Compound & Space group & Case & experimental value & Method & Volume [Å³ per atom] \\
\hline
A15 Nb3Sn & Pm-3n & -0.8% uniaxial strain along [001] & unstrained Nb3Sn (Pm-3n): volume = 18.49 Å³/atom (diffraction) & r2SCAN+D3(BJ)-ATM & 18 \\
Zr$_3$SeTe$_5$ & P3m1 & - & - & HSE06+D3(BJ) & 27 \\
Al$_5$NiLa$_3$ & P$\bar{6}$2m & - & - & PBEsol & 22 \\
In$_2$CuTi$_2$Zr & I4/mmm & - & - & r2SCAN & 18 \\
Sc$_2$SbSe & R$\bar{3}$m & - & - & PBEsol & 22 \\
Sn$_2$Si$_4$GeC & Cmm2 & - & - & PET-MAD-S 1.6 (machine-learned potential) & 21 \\
TlLiMg3O4 & Cm & - & - & PBEsol & 13 \\
Fe$_5$MnP & P4/mmm & - & - & PET-OMat-S (machine-learned potential) & 11 \\
GeTi$_2$SiSb$_2$ & P$\bar{4}$m2 & - & - & optB86b-vdW & 18 \\
PdMgSrGe$_2$ & F222 & - & - & PBEsol & 20 \\
Cu$_4$Ca$_4$SbAs$_3$ & I4mm & P = 20 GPa & - & LDA & 16 \\
AlGa$_2$P$_3$ & C222$_1$ & - & - & PET-OMat-S (machine-learned potential) & 21 \\